wurtzite AlAs in P6_3mc (+3.6% (10-10) biaxial strain) was studied in GW (G0W0 from PBE), where its calculated band gap equals 1.8 eV. As measured, unstrained AlAs (cubic, F-43m) has a band gap of 2.16 eV (indirect).

Within vdW-DF-C09, CdI2-type PtSe2 (-1.2% (0001) biaxial strain) is found to have a calculated band gap of 0.0 eV. In experiments on PtSe2 (1T, P-3m1), the band gap is 0.62 eV (film, bilayer, scanning tunneling spectroscopy).

Ge1 Mo3 Si5 in Cm was studied in TPSS, where its calculated band gap equals 0.0 eV.

vacancy-ordered double perovskite Rb2SnBr6 in Fm-3m (at 1 GPa) was studied in GGA-PBEsol, where its calculated band gap equals 0.9 eV.

Au1 Cu1 O2 in R-3m was studied in HSE, where its calculated band gap equals 0.0 eV.

Al1 N1 was studied in GW (G0W0 from PBEsol), where its calculated band gap equals 5.8 eV. Experimentally, it has a band gap of 5.9 eV (wurtzite, 300 K).

Within HSE, Ir1 K2 Mo1 O6 in P4/mmm is found to have a calculated band gap of 0.0 eV.

Al1 As7 Ga6 in R3m (+1.5% [1-100] uniaxial strain) was studied in GGA-PBEsol, where its calculated band gap equals 0.4 eV.

Within PBEsol0, ordered RuGe0.25Si0.75 in R3 (+4.5% [0001] uniaxial strain) (remark: doubtful: the k-points may have missed a band edge, or a crossing of bands) is found to have a calculated band gap of 1.2 eV.

Al4Sb2AsP in P-42m was studied in GGA-PBE, where its calculated band gap equals 0.6 eV.

SiO2 in P6422 (-1.5% uniaxial strain along [1-100]) was studied in HSE06@PBE, where its calculated band gap equals 7.4 eV. Measurements on unstrained SiO2 (amorphous) find a band gap of 8.9 eV (approximate).

Within GGA-PBEsol, Cd1 Te3 Zn2 in P6_3mc is found to have a calculated band gap of 0.8 eV.

Ge1 O2 Pb1 Te1 in I4mm was studied in GGA-PBE (remark: doubtful: it relaxed to a cell whose proportions differ from the given one's by over 8%), where its calculated band gap equals 0.0 eV.

A 2D sheet of Hf1 S7 Se1 Sn3 (at the lattice parameters of TiSn3S7Se) was studied in HSE03, where its calculated band gap equals 1.2 eV.

Within GGA-PBEsol, Ag1 Al2 Co1 in P4/mmm (+1% [001] uniaxial strain) is found to have a calculated band gap of 0.0 eV.

Within GW (G0W0 from PBE), hexagonal Na3Sb in P6_3/mmc is found to have a calculated band gap of 1.0 eV. As measured, it has a band gap of 1.1 eV (hexagonal, Na3As type, n-type).

Within GGA-PBE, Al1 As4 B1 Ga2 in P3m1 (ε = -4.5% along [1-100], all other strain components zero) is found to have a calculated band gap of 0.0 eV.

Within HSE, Au2 O4 S1 in Fddd is found to have a calculated band gap of 2.3 eV.

Within LDA, Ga1 P3 Y2 in P-6m2 is found to have a calculated band gap of 0.0 eV.

ordered W0.5Mo0.5SSe in P3m1 (-2% (0001) biaxial strain) was studied in PBE+D3(BJ), where its calculated band gap equals 0.4 eV. In experiments on W0.5Mo0.5SSe (alloy, P63/mmc), the optical gap is 1.74 eV (nanostructure, UV-Vis absorbance).

zinc-blende Si0.5Ge0.5 ([110], [001] shear strain component = +1.8%) was studied in PBE0, where its calculated band gap equals 1.7 eV. When Si0.5Ge0.5 (alloy, amorphous) is measured, the optical gap is 1.45 eV (film, hydrogenated a-Si,Ge:H, about 50 at.% Ge, glow discharge, Tauc plot).

Al3 Ga1 In2 N6 in Cm ([100], [010] shear strain component = +4.5%) was studied in GGA-PBEsol, where its calculated band gap equals 1.6 eV.

Within GGA-PBE, β-GaAlO3 (+2.4% (010) biaxial strain) is found to have a calculated band gap of 2.8 eV. Experimentally, GaAlO3 (alloy, R-3c) has a band gap of 6.45 eV (film, XPS energy-loss onset).

Within GGA-PBE, Cd3 Pd1 in Pm-3m is found to have a calculated band gap of 0.0 eV.

Within HSE06@PBE, 6H-SiC in P63mc is found to have a calculated band gap of 3.0 eV. Experiment gives it a band gap of 3.0 eV (6H, 298 K).

Within HSE06@PBE, ordered CdSe0.5Te0.5 in P-4m2 (+1% (001) biaxial strain) is found to have a calculated band gap of 1.2 eV.

Within PBE0, CuAlHfTiO6 in R3 is found to have a calculated band gap of 3.1 eV.

Ge2 S3 Sn1 in P4/mmm (at the lattice parameters of SnGe2Se3) was studied in GGA-PBEsol, where its calculated band gap equals 0.0 eV.

Within r²SCAN, HfTaMoC3 in P3m1 (+1.5% shear strain between [1-100] and [11-20]) is found to have a calculated band gap of 0.0 eV.

Within GW (G0W0 from PBE), ordered Cd0.5Mg0.5Te in P3m1 is found to have a calculated band gap of 2.1 eV.

Within HSE, Bi2 La1 O6 Sc1 in R3 is found to have a calculated band gap of 4.1 eV.

1T-HfS2 in P-3m1 (-3.6% biaxial strain in the (0001) plane, other dimensions held) was studied in GW (G0W0 from PBE), where its calculated band gap equals 1.3 eV. As measured, unstrained HfS2 (P-3m1) has a band gap of 2.0 eV (indirect).